PBEsol+D3 gives ordered Cd₀.₅Zn₀.₅Te (space group R3m) a G_H of 17.04 GPa, an isotropic Young's modulus in the Voigt–Reuss–Hill (VRH) scheme of 46.07 GPa, a second-order elastic constant C11 of 77.08 GPa, a second-order elastic constant C12 of 39.47 GPa and a second-order elastic constant C13 of 37.24 GPa.
DFT-r2SCAN gives cubic perovskite strontium zirconium oxide a G_H of 97.96 GPa, an isotropic Young's modulus in the Voigt–Reuss–Hill (VRH) scheme of 245.8 GPa, a second-order elastic constant C11 of 344.2 GPa, a second-order elastic constant C12 of 78.03 GPa and a second-order elastic constant C44 of 79.67 GPa. Experimentally, SrZrO3 (perovskite, Pnma) has a Young's modulus of 170 GPa.
PBE+D3 predicts that ordered Al₀.₅Ga₀.₅N (space group P4/mmm) has a G_H of 183.8 GPa, an isotropic Young's modulus in the Voigt–Reuss–Hill (VRH) scheme of 439.5 GPa, a second-order elastic constant C11 of 538.4 GPa, a second-order elastic constant C12 of 17.39 GPa and a second-order elastic constant C13 of 166.0 GPa.
PET-MAD-S 1.6 (machine-learned potential) gives ordered In₀.₅Ga₀.₅As₀.₅Sb₀.₅ (space group P3m1) (lattice parameters set to InAlAsSb values) a G_H of 28.38 GPa, an isotropic Young's modulus in the Voigt–Reuss–Hill (VRH) scheme of 71.68 GPa, a second-order elastic constant C11 of 91.35 GPa, a second-order elastic constant C12 of 34.73 GPa, a second-order elastic constant C13 of 22.63 GPa and a second-order elastic constant C33 of 110.5 GPa.
PET-OMAD-S (machine-learned potential) gives InBSb2 (space group R3m) a G_H of 22.59 GPa, an isotropic Young's modulus in the Voigt–Reuss–Hill (VRH) scheme of 59.73 GPa, a second-order elastic constant C11 of 71.87 GPa, a second-order elastic constant C12 of 33.02 GPa, a second-order elastic constant C13 of 48.39 GPa and a second-order elastic constant C33 of 131.4 GPa.
DFT (LDA) gives AlB2N2P (space group Cm) a G_H of 58.87 GPa, an isotropic Young's modulus in the Voigt–Reuss–Hill (VRH) scheme of 144.9 GPa, a Poisson's ratio ν_H in the Hill approximation of 0.230, a longitudinal acoustic velocity (polycrystalline average) of 8.214 km/s and a v_t (polycrystal) of 4.862 km/s.
PET-OMat-S (machine-learned potential) predicts that Pt₃Pd₃Si₂ (space group Pmmm) has a G_H of 69.88 GPa and an isotropic Young's modulus in the Voigt–Reuss–Hill (VRH) scheme of 187.6 GPa.
SevenNet-0 (machine-learned potential) gives NiGeAs (space group F-43m) a G_H of 16.09 GPa, an isotropic Young's modulus in the Voigt–Reuss–Hill (VRH) scheme of 46.09 GPa, a second-order elastic constant C11 of 148.5 GPa, a second-order elastic constant C12 of 97.00 GPa, a second-order elastic constant C44 of 11.62 GPa and a Poisson's ratio ν_H in the Hill approximation of 0.433.
DFT-PBEsol predicts that In₂GaSb₃ (space group Imm2) has a G_H of 22.89 GPa, an isotropic Young's modulus in the Voigt–Reuss–Hill (VRH) scheme of 58.77 GPa, a Poisson's ratio ν_H in the Hill approximation of 0.284, an empirical Vickers hardness estimate of 3.457 GPa, a longitudinal acoustic velocity (polycrystalline average) of 3.660 km/s and a v_t (polycrystal) of 2.012 km/s.
PET-OMat-S (machine-learned potential) predicts that NiReS₄ (space group P2/m) (remark: doubtful: it relaxed to a cell whose proportions differ from the given one's by over 8%) has a G_H of 56.24 GPa and an isotropic Young's modulus in the Voigt–Reuss–Hill (VRH) scheme of 146.2 GPa.
MACE-MPA-0 (machine-learned potential) predicts that RhAl₇ (space group Pmmm) has a G_H of 33.80 GPa and an isotropic Young's modulus in the Voigt–Reuss–Hill (VRH) scheme of 91.24 GPa.
PET-OMat-S (machine-learned potential) gives Ag3Zn3Ga2 (space group Pmm2) a G_H of 20.39 GPa, an isotropic Young's modulus in the Voigt–Reuss–Hill (VRH) scheme of 55.85 GPa, a Poisson's ratio ν_H in the Hill approximation of 0.369, a longitudinal acoustic velocity (polycrystalline average) of 3.461 km/s, a v_t (polycrystal) of 1.574 km/s and a Debye temperature derived from elastic moduli of 207.0 K.
DFT-r2SCAN gives wurtzite indium mononitride (space group P6₃mc) a G_H of 56.34 GPa, an isotropic Young's modulus in the Voigt–Reuss–Hill (VRH) scheme of 149.0 GPa, a second-order elastic constant C11 of 223.0 GPa, a second-order elastic constant C12 of 110.8 GPa, a second-order elastic constant C13 of 91.43 GPa and a second-order elastic constant C33 of 227.4 GPa. In experiments on it, the C12 is 104 GPa (298 K). In experiments on InN (P63mc), the C11 is 225 GPa (film, grazing-incidence inelastic x-ray scattering), the C13 is 108 GPa (film, grazing-incidence inelastic x-ray scattering) and the C33 is 265 GPa (film, grazing-incidence inelastic x-ray scattering).
SevenNet-0+D3(BJ) (machine-learned potential) predicts that Mg4Hf2SnSiN8 (space group P1) has a G_H of 56.88 GPa, an isotropic Young's modulus in the Voigt–Reuss–Hill (VRH) scheme of 150.7 GPa, a Poisson's ratio ν_H in the Hill approximation of 0.324, a longitudinal acoustic velocity (polycrystalline average) of 6.205 km/s, a v_t (polycrystal) of 3.164 km/s and a Debye temperature derived from elastic moduli of 448.6 K.
PET-MAD-S 1.6 (machine-learned potential) gives CsCl-type PdMg (space group Pm-3m) a G_H of 30.72 GPa, an isotropic Young's modulus in the Voigt–Reuss–Hill (VRH) scheme of 82.92 GPa, a second-order elastic constant C11 of 106.3 GPa, a second-order elastic constant C12 of 84.67 GPa, a second-order elastic constant C44 of 59.67 GPa and a Poisson's ratio ν_H in the Hill approximation of 0.350.
MACE-MPA-0 (machine-learned potential) gives PbTaO₃ (space group Pm-3m) a G_H of 60.93 GPa, an isotropic Young's modulus in the Voigt–Reuss–Hill (VRH) scheme of 164.3 GPa, a second-order elastic constant C11 of 295.5 GPa, a second-order elastic constant C12 of 123.2 GPa, a second-order elastic constant C44 of 48.20 GPa and a Poisson's ratio ν_H in the Hill approximation of 0.348.
PET-MAD-S 1.6 (machine-learned potential) predicts that TlSe-type InTlTe₂ (space group I4/mcm) has a G_H of 11.25 GPa, an isotropic Young's modulus in the Voigt–Reuss–Hill (VRH) scheme of 28.62 GPa, a second-order elastic constant C11 of 32.64 GPa, a second-order elastic constant C12 of 14.45 GPa, a second-order elastic constant C13 of 11.58 GPa and a second-order elastic constant C33 of 49.42 GPa.
PBE+D3(BJ) gives As₂Te₂Se (space group R3m) (lattice parameters set to As₂Te₂S values) (remark: doubtful) a G_H of 40.82 GPa, an isotropic Young's modulus in the Voigt–Reuss–Hill (VRH) scheme of 102.6 GPa, a second-order elastic constant C11 of 126.4 GPa, a second-order elastic constant C12 of 36.06 GPa, a second-order elastic constant C13 of 52.66 GPa and a second-order elastic constant C33 of 97.61 GPa.
DFT-PBE gives lead sulphide (space group P6₃/mmc) a G_H of 26.16 GPa, an isotropic Young's modulus in the Voigt–Reuss–Hill (VRH) scheme of 67.40 GPa, an E − E_rocksalt of 60.58 meV atom⁻¹, a Poisson's ratio ν_H in the Hill approximation of 0.288, a longitudinal acoustic velocity (polycrystalline average) of 3.475 km/s and a v_t (polycrystal) of 1.895 km/s. When PbS (Fm-3m) is measured, the Poisson's ratio is 0.276 (isotropic average of measured elastic constants), the longitudinal speed of sound is 3.75 km/s (298 K) and the transverse speed of sound is 1900 m/s (300 K, ultrasonic pulse-echo). When PbS (galena, Fm-3m) is measured, the shear modulus is 31.9 GPa (single crystal, 298 K) and the Young's modulus is 83.3 GPa.
MACE-MPA-0 (machine-learned potential) predicts that ordered BaAl₀.₂₅Ga₀.₇₅SiH (space group P3m1) has a G_H of 33.07 GPa, an isotropic Young's modulus in the Voigt–Reuss–Hill (VRH) scheme of 81.11 GPa, a second-order elastic constant C11 of 104.2 GPa, a second-order elastic constant C12 of 30.94 GPa, a second-order elastic constant C13 of 28.10 GPa and a second-order elastic constant C33 of 70.09 GPa.
PET-OMat-S+D3(BJ) (machine-learned potential) predicts that In₂Ga₄AlAs₇ (space group Imm2) has a G_H of 33.19 GPa, an isotropic Young's modulus in the Voigt–Reuss–Hill (VRH) scheme of 84.66 GPa, a Poisson's ratio ν_H in the Hill approximation of 0.276, an empirical Vickers hardness estimate of 5.011 GPa, a longitudinal acoustic velocity (polycrystalline average) of 4.564 km/s and a v_t (polycrystal) of 2.540 km/s.
MACE-MPA-0 (machine-learned potential) gives TiVFe₂ (space group P4/mmm) a G_H of 81.53 GPa, an isotropic Young's modulus in the Voigt–Reuss–Hill (VRH) scheme of 209.0 GPa, a second-order elastic constant C11 of 247.0 GPa, a second-order elastic constant C12 of 105.9 GPa, a second-order elastic constant C13 of 112.9 GPa and a second-order elastic constant C33 of 284.1 GPa.
GFN1-xTB (tight binding) gives ordered AlP₀.₂₅As₀.₇₅ (space group Pmm2) a G_H of 30.48 GPa, an isotropic Young's modulus in the Voigt–Reuss–Hill (VRH) scheme of 79.56 GPa, a Poisson's ratio ν_H in the Hill approximation of 0.305, an empirical Vickers hardness estimate of 4.602 GPa, a longitudinal acoustic velocity (polycrystalline average) of 5.572 km/s and a v_t (polycrystal) of 2.950 km/s.
rigid-ion Morse (force field) predicts that ordered Sn₀.₅Si₀.₅ZrO₄ (space group Cmm2) has a G_H of 125.8 GPa, an isotropic Young's modulus in the Voigt–Reuss–Hill (VRH) scheme of 324.1 GPa, a Poisson's ratio ν_H in the Hill approximation of 0.288, a longitudinal acoustic velocity (polycrystalline average) of 8.734 km/s, a v_t (polycrystal) of 4.763 km/s and a Debye temperature derived from elastic moduli of 702.5 K.
PET-MAD-S 1.6 (machine-learned potential) gives RbPb2PBr2 (space group P-6m2) a G_H of 14.35 GPa, an isotropic Young's modulus in the Voigt–Reuss–Hill (VRH) scheme of 37.13 GPa, a second-order elastic constant C11 of 41.55 GPa, a second-order elastic constant C12 of 22.69 GPa, a second-order elastic constant C13 of 21.22 GPa and a second-order elastic constant C33 of 59.61 GPa.
MACE-MPA-0+D3(BJ) (machine-learned potential) gives ordered AgTa₀.₅Nb₀.₅O₃ (space group R-3) a G_H of 68.95 GPa, an isotropic Young's modulus in the Voigt–Reuss–Hill (VRH) scheme of 183.5 GPa, a second-order elastic constant C11 of 288.7 GPa, a second-order elastic constant C12 of 121.0 GPa, a second-order elastic constant C13 of 136.3 GPa and a second-order elastic constant C33 of 258.3 GPa.
MACE-MPA-0 (machine-learned potential) predicts that NbMo₃N₄ (space group P-6m2) (P-6m2 ordering, 12% unlike pairs) has a G_H of 186.7 GPa, an isotropic Young's modulus in the Voigt–Reuss–Hill (VRH) scheme of 480.9 GPa, a largest normal-mode wavenumber at the simulation cell's Brillouin-zone center of 617.4 1/cm, a ΔE relative to the P-3m1 configuration of -1.066 meV atom⁻¹, a Poisson's ratio ν_H in the Hill approximation of 0.288 and a longitudinal acoustic velocity (polycrystalline average) of 8.405 km/s.
SevenNet-0 (machine-learned potential) gives BiRuFe2O6 (space group R3) a G_H of 37.87 GPa, an isotropic Young's modulus in the Voigt–Reuss–Hill (VRH) scheme of 102.3 GPa, a second-order elastic constant C11 of 178.7 GPa, a second-order elastic constant C12 of 104.9 GPa, a second-order elastic constant C13 of 84.14 GPa and a second-order elastic constant C33 of 141.1 GPa.
DFT-PBEsol predicts that MgFeF₄ (space group Cmmm) has a G_H of 32.99 GPa, an isotropic Young's modulus in the Voigt–Reuss–Hill (VRH) scheme of 89.63 GPa and a maximum local spin moment of 3.575 μ_B.
MACE-MPA-0 (machine-learned potential) predicts that SrHfCO (space group P3m1) has a G_H of 22.54 GPa, an isotropic Young's modulus in the Voigt–Reuss–Hill (VRH) scheme of 63.02 GPa, a second-order elastic constant C11 of 143.7 GPa, a second-order elastic constant C12 of 82.21 GPa, a second-order elastic constant C13 of 76.79 GPa and a second-order elastic constant C33 of 170.2 GPa.
PET-MAD-S 1.6 (machine-learned potential) gives ordered ZnSe₀.₅Te₀.₅ (space group P3m1) a G_H of 26.05 GPa, an isotropic Young's modulus in the Voigt–Reuss–Hill (VRH) scheme of 67.10 GPa, a second-order elastic constant C11 of 88.71 GPa, a second-order elastic constant C12 of 36.87 GPa, a second-order elastic constant C13 of 29.26 GPa and a second-order elastic constant C33 of 107.2 GPa.
SevenNet-0 (machine-learned potential) gives InSc₃O₆ (space group Cm) a G_H of 48.25 GPa, an isotropic Young's modulus in the Voigt–Reuss–Hill (VRH) scheme of 129.6 GPa, a Poisson's ratio ν_H in the Hill approximation of 0.343, a longitudinal acoustic velocity (polycrystalline average) of 6.680 km/s, a v_t (polycrystal) of 3.264 km/s and a Debye temperature derived from elastic moduli of 468.2 K.